crystal; space group; system; functional; result; experiment
diyttrium tritelluride (Y2Te3); R-3m, no. 166; compare: structure; PBE against the same structure; PBE energy above the lower-lying structure in the trial's report 64 meV atom⁻¹; -
Cs2ZrF6; P-3m1; -; r2SCAN0; mean atomic volume 19.4 Å³ per atom; volume 19.81 Å³/atom (diffraction)
NaNi2O4; P21/m, no. 11; -; r²SCAN; "crystallographic density Dx 4.43 g/cm^3; energy above the convex hull of competing phases -14 meV atom⁻¹; cohesive energy 4.38 eV/atom"; -
rhenium oxide trichloride (ReOCl3); C2/m, no. 12; -; r²SCAN; "largest local moment 0.76 Bohr magnetons; magnetization 0.00 T; modulus of the electron spin polarization P(EF) 0.0 %; E(lowest non-FM order) − E(FM) -13 meV per magnetic atom"; -
La2AgO4; Cmce, no. 64; -; r²SCAN; mean atomic volume 15.5 Å³ per atom; -
GdPtZn2Ga2; Cmcm, no. 63; -; r2SCAN+rVV10; "largest local moment 7.09 Bohr magnetons; magnetization 0.00 T; modulus of the electron spin polarization P(EF) 0.0 %; E(lowest non-FM order) − E(FM) -9.9 meV per magnetic atom"; -
CuFeCl6; P2/c, no. 13; -; r2SCAN+U; "crystallographic density Dx 2.33 g/cm^3; energy above the convex hull of competing phases 76 meV atom⁻¹"; -
Na2Li2BaTe3; P4mm, no. 99; -; HSEsol; ΔEf -1.27 eV/atom; -
Ag3Hg2In3Te8; P-4, no. 81; -; HSE06; computed smallest valence-to-conduction band separation at the same k-point 0.70 eV; -
Fr2PtTe2; Immm, no. 71; -; optB86b-vdW; mean atomic volume 38.8 Å³ per atom; -
Pd2ZrIn; Fm-3m; -; GGA-PBE; ΔEf -0.70 eV/atom; -
CaBe2Ge2-type YIr2Si2; -; -; GGA-PBE; "crystallographic density Dx 10.46 g/cm^3; energy above the convex hull of competing phases 23 meV atom⁻¹; cohesive energy 6.65 eV/atom; electronic density of states at the Fermi level N(EF) 0.47 per eV per atom"; -
Ni2V5S10; C2/m; -; r²SCAN; computed Eg 0.00 eV; -
Sr2CrRuO6; Cmc21; transition: Curie; PBE force theorem, Monte Carlo; TC (magnetic force theorem) 664 K; -
BaPd3As2Te2; R-3m, no. 166; -; r2SCAN+rVV10; "crystallographic density Dx 6.73 g/cm^3; energy above the convex hull of competing phases 160 meV atom⁻¹; cohesive energy 3.99 eV/atom"; -
TlAl2F7; Pmma, no. 51; -; r2SCAN+rVV10; mean atomic volume 13.7 Å³ per atom; -